{"formula": "RbK2As7", "sg": "Cc", "xc": "r2SCAN meta-GGA", "volume [Å³/atom]": 33.6}
{"formula": "CdMn2O3", "sg": "Imm2", "xc": "r²SCAN+U", "volume [Å³/atom]": 14.2}
{"formula": "YMgSn", "sg": "P4/nmm", "xc": "DFT (PBE)", "volume [Å³/atom]": 25.8}
{"formula": "MnFeF5·2H2O", "sg": "Imma", "xc": "r²SCAN+U", "volume [Å³/atom]": 10.6, "experiment": "volume = 10.21 Å³/atom (diffraction)"}
{"formula": "V2OF5", "sg": "P1", "xc": "r²SCAN+rVV10", "volume [Å³/atom]": 11.9}
{"formula": "K4(CO3)(O2)", "sg": "P-1", "xc": "r2SCAN meta-GGA", "volume [Å³/atom]": 17.9}
{"formula": "face-centered cubic Pb", "xc": "r2SCAN meta-GGA", "volume [Å³/atom]": 31.2, "experiment": "volume = 30.33 Å³/atom (diffraction)"}
{"formula": "FeAlO2", "sg": "R-3m", "xc": "r²SCAN+U", "volume [Å³/atom]": 10.2}
{"formula": "KMnCr2S5", "sg": "C2/m", "xc": "r2SCAN meta-GGA", "volume [Å³/atom]": 19.6}
{"formula": "MnO2", "sg": "I41/amd", "xc": "r²SCANh", "volume [Å³/atom]": 10.0, "experiment": "MnO2 (P42/mnm): volume = 9.21 Å³/atom (diffraction)"}
{"formula": "TaNb3B4", "sg": "Pmm2", "xc": "r2SCAN meta-GGA", "volume [Å³/atom]": 11.4}
{"formula": "MnTeO3", "sg": "P6_3mc", "xc": "r²SCAN+U", "volume [Å³/atom]": 16.1}
{"formula": "RbLuS2", "sg": "R-3m", "xc": "DFT (PBE)", "volume [Å³/atom]": 26.6, "experiment": "volume = 26.25 Å³/atom (293 K, diffraction)"}
{"formula": "Gd4CN2Se", "sg": "R-3m", "xc": "r2SCAN meta-GGA", "volume [Å³/atom]": 18.1}
{"formula": "IrTeI", "sg": "P3m1", "xc": "r²SCAN+rVV10", "volume [Å³/atom]": 27.9}
{"formula": "AgMnCrF6", "sg": "R3", "xc": "DFT (PBE)", "volume [Å³/atom]": 14.2}